[DFT (PBEsol)] CdGeO₃ [R3̄c], at 5 GPa: volume = 10.2 Å3/atom; vs measured: CdGeO3 (C2/c) at ambient pressure: volume 12.98 Å³/atom (diffraction)